V2NbTiN4 (#123), constrained to the ZrNbV2N4 lattice | r2SCAN meta-GGA | mean distance to the nearest neighbour: 2.164 Å | mean distance from the Ti site to its 6 nearest neighbours: 2.178 Å
Y3Mg5 (#139) | MACE-MPA-0 (machine-learned potential) | volume: 26.2 Å³ per atom
PdNi2Pt4Fe (#6), constrained to the FeCo4Ni2Pd lattice | DFT (PBEsol) | net moment: 0.55 μB per atom
Ru3Ir3Co (Cm), spins 120° spiral | BLYP | net moment: 0.00 μB per atom
HHgOF (#31) | DFT-LDA (remark: doubtful: it includes the strain energy of another functional's geometry) | energy of formation: -1.31 eV per atom
Bi3Au3Te5Se (#8) | HISS | hole mass (harmonic mean over directions): 0.303 m_e
WTlCl6 (F-43m) | DFT-LDA | density of states within about 0.2 eV of the Fermi level: 0.784 states/eV per atom
Pb2NaLiCl6 (#146), R3 configuration, 38% heteroatomic pairs | DFT (PBEsol) | volume: 26.4 Å³ per atom
Ge2MnTe4 (#166), +0.5% biaxial strain parallel to (0001) | PBEsol+DMFT | largest lasting moment of a d shell in the paramagnet: 3.626 μB | largest instantaneous moment of a d shell: 3.773 μB
SbIn3S4Te2 (#8), -0.8% strain applied along the [001] axis | HSE06 hybrid DFT | calculated band gap: 2.29 eV
Zr3Co3Zn2Hg (Amm2), Pm order with 50% unlike pairs | MACE-MPA-0 (machine-learned potential) | energy relative to the Amm2 order with 33% unlike pairs: 2.150 meV/atom
Si2CP4 (#41), shear strain of +3.6% between the [010] and [100] directions | sX-LDA | calculated smallest direct gap: 0.929 eV
rock-salt SnS (Fm-3m), at 1.5 GPa | DFT (PBEsol) | volume: 23.2 Å³ per atom [measured: SnS (Fm-3m) at ambient pressure: volume 24.39 Å³/atom (diffraction)]
C10H10Br6IN2P (#12) | DFT-LDA | calculated smallest direct gap: 0.407 eV
PtCo2 (#164) | DFT-LDA | density of states within about 0.2 eV of the Fermi level: 0.875 states/eV per atom | mean Fermi velocity: 3.931 10⁵ m/s | spin polarisation near the Fermi level: -56.56 % | largest spin moment on one atom: 1.746 μB
InAl5P3Sb3 (P3m1), -1.6% biaxial strain in the (0001) plane | PET-OMat-S (machine-learned potential) | energy relative to the unstrained cell: 4.742 meV/atom | mean in-plane stress, positive in tension: -1.800 GPa
KNiAu3C6N6 (P312) | BEEF-vdW | largest spin moment on one atom: 1.616 μB
rutile chromium(IV) oxide (#136) | r2SCAN meta-GGA (remark: not the ground state) | volume: 9.5 Å³ per atom [measured: volume 9.50 Å³/atom (diffraction)]
PdNiMgSrSi2 (#10) | HSE06 hybrid DFT (remark: doubtful: it includes the strain energy of another functional's geometry) | energy of formation: -0.61 eV per atom
cuprous nitride (#221), shear strain of +3.6% between the [001] and [110] directions | M06 | calculated band gap: 1.78 eV [measured: unstrained Cu3N (Pm-3m): band gap 1.75 eV]
ReTiS4 (#164), under 2 GPa pressure | DFT-LDA | net moment: 0.03 μB per atom
Zn2IrSc3 (#139), +2% biaxial strain parallel to (001) | BEEF-vdW | density of states within about 0.4 eV of the Fermi level: 0.633 states/eV per atom
Pd7Cu (Fm-3m) | DFT-LDA | bulk modulus: 228 GPa
Pb4MgSSe4 (#87) | DFT-LDA | hole mass (harmonic mean over directions): 0.198 m_e